Computed values

Task: estimate the PBE+D3(BJ) result for Mo3ReS8 in Imm2, orthorhombic.
Answer: d_max from Mo to its first coordination shell 2.438 angstrom

Q: What does PBEsol give for Pt2Pd3RuSi3 in Pm, monoclinic (-2.25% strain along [100], no Poisson relaxation)?
A: The electronic density of states near the Fermi level (within about 0.2 eV) is 0.398 states/eV per atom, the strain-induced change in total energy is 7.000 meV/atom and the σ (uniaxial, tension positive) is -7.152 GPa.

Q: What does revTPSS give for B2 TiRu in Pm-3m, cubic?
A: The average volume per atom is 14 A^3/atom.
Experiment gives it a volume of 14.42 Å³/atom (diffraction).

Task: estimate the optB88-vdW result for ScGe2InTe5 in P3m1, trigonal.
Answer: calculated energy band gap 0.0 eV

Q: What does GFN1-xTB (tight binding) give for NbW3S7Se in Pm, monoclinic (biaxial ε_∥ = +1%, (001) plane)?
A: The strain-induced change in total energy is 2.278 meV/atom and the avg. in-plane stress (+ = tension) is 1.923 GPa.

Task: estimate the PBEsol result for In4AlPSb4 in P4mm, tetragonal.
Answer: length of lattice vector a 3.949 angstrom, unit-cell parameter c 16.57 angstrom, mass density 6.455 g/cc, mean nearest-neighbour distance 2.869 angstrom, minimum first-shell distance around Al 2.896 angstrom and d_max from Al to its first coordination shell 3.521 angstrom

Task: estimate the GFN1-xTB (tight binding) result for WTiS2Se2 in P3m1, trigonal (remark: doubtful: it relaxed to a cell whose proportions differ from the given one's by over 8%).
Answer: electronic density of states near the Fermi level (within about 0.2 eV) 0.583 states/eV per atom

Task: estimate the PBE result for CuZnO2 in Pmc2_1, orthorhombic.
Answer: calculated energy band gap 0.0 eV

Q: What does HSE06@PBE give for In3BP4 in P-43m, cubic (external pressure of 2 GPa)?
A: The calculated smallest direct gap is 1.758 eV.

Q: What does SevenNet-l3i5 (machine-learned potential) give for Hg3Zn2S3Se2 in R3m, rhombohedral?
A: The single-crystal elastic constant C44 is 13.97 GPa, the ν (Hill average) is 0.360, the longitudinal sound velocity v_l (polycrystalline) is 3.387 km s⁻¹, the shear sound speed (polycrystalline) is 1.585 km s⁻¹ and the elastic Debye temperature θ_D is 180.1 K.

Task: estimate the GFN1-xTB (tight binding) result for 4H-SiC in P63mc (+1.5% biaxial strain in the (0001) plane).
Answer: calculated smallest direct gap 3.136 eV
Experimentally, unstrained SiC (3C, F-43m) has a smallest direct gap of 6.0 eV (298 K).

Q: What does PBE give for ScBiAl2O6 in R3?
A: The hole effective mass m_h* harmonically averaged over directions is 1.647 m₀.

Q: What does LDA give for CuSe in P63mc (remark: doubtful: it includes the strain energy of another functional's geometry)?
A: The energy difference ΔE with respect to the P63/mmc phase is 0.33 meV/atom.

Task: estimate the rev-vdW-DF2 result for WTiSTe3 in P-3m1, trigonal.
Answer: ΔE_f -0.5 eV atom⁻¹

Task: estimate the PBE+SOC result for an atomically thin sheet of PtZrTiS6.
Answer: IP 6.1 eV

Task: estimate the HSEsol result for NbTaO4 in P21/c (at 4 GPa).
Answer: calculated energy band gap 0.0 eV

Q: What does PBEsol give for Sr2VReS6 in Fm-3m?
A: The compression modulus is 91 GPa.

Q: What does WC give for Bi2S2Te in I41md?
A: The hole effective mass m_h* harmonically averaged over directions is 1.501 m₀.

Q: What does r2SCAN+D3(BJ)-ATM give for LuNbO4 in P-4m2, tetragonal?
A: The ΔE_f is -3.2 eV atom⁻¹.

Q: What does PBEsol give for h-WO3 in P6/mmm, hexagonal (+2% uniaxial deformation along [1-100]) (remark: doubtful)?
A: The hole effective mass m_h* harmonically averaged over directions is 1.865 m₀.

Task: estimate the LDA result for WMoS2Se2 in P-6m2.
Answer: ΔE_f -0.8 eV atom⁻¹

Q: What does r²SCAN give for Ba2LaRuO6 in C2/m, monoclinic?
A: The mass density is 6.467 g/cc, the mean nearest-neighbour distance is 2.160 angstrom, the length of lattice vector a is 10.45 angstrom, the lattice constant b is 6.025 angstrom, the unit-cell parameter c is 6.097 angstrom and the lattice angle β of the conventional cell is 125.2 deg.

Q: What does PET-OMat-S (machine-learned potential) give for FeMo2 in P-3m1, trigonal (P-3m1 atomic arrangement with 67% mixed pairs)?
A: The single-crystal elastic constant C44 is 51.65 GPa, the ν (Hill average) is 0.361, the longitudinal sound velocity v_l (polycrystalline) is 5.543 km s⁻¹, the shear sound speed (polycrystalline) is 2.582 km s⁻¹ and the elastic Debye temperature θ_D is 355.7 K.

Q: What does AM05 give for NiSi2 in Fm-3m, cubic (biaxial ε_∥ = +1.5%, (001) plane)?
A: The average volume per atom is 13 A^3/atom.
Measurements on unstrained NiSi2 (Fm-3m) find a volume of 13.17 Å³/atom (diffraction).

Q: What does PBEsol give for PtCu2 in I4/mmm, tetragonal?
A: The length of lattice vector a is 2.775 angstrom, the unit-cell parameter c is 9.764 angstrom, the mass density is 14.23 g/cc and the mean nearest-neighbour distance is 2.504 angstrom.

Q: What does HSE06@PBE give for Ag2PdP2O7 in C2/c, monoclinic (biaxial ε_∥ = +2%, (010) plane)?
A: The calculated smallest direct gap is 3.129 eV.

Q: What does r²SCAN give for Rb2ZnCoCl6 in P-3m1, trigonal?
A: The electronic density of states near the Fermi level (within about 0.2 eV) is 0.542 states/eV per atom, the spin polarization P close to the Fermi level is -100 % and the maximum local spin moment is 2.588 μB.

Q: What does PBEsol give for Ta4CrC5 in R-3m, rhombohedral (remark: doubtful)?
A: The electronic density of states near the Fermi level (within about 0.2 eV) is 0.361 states/eV per atom.

Q: What does PBE give for Sm2Co2InSn3 in Cmcm, orthorhombic?
A: The ΔE_f is -0.4 eV atom⁻¹.

Task: estimate the LDA result for SnWSe4 in P2/m, monoclinic.
Answer: electronic density of states near the Fermi level (within about 0.2 eV) 0.401 states/eV per atom

Task: estimate the PBE result for Pb8S2Se3Te3 in Pmm2.
Answer: ΔE_f -0.5 eV atom⁻¹

Task: estimate the WC result for ThVB4 in Cmmm, orthorhombic.
Answer: electronic density of states near the Fermi level (within about 0.4 eV) 0.272 states/eV per atom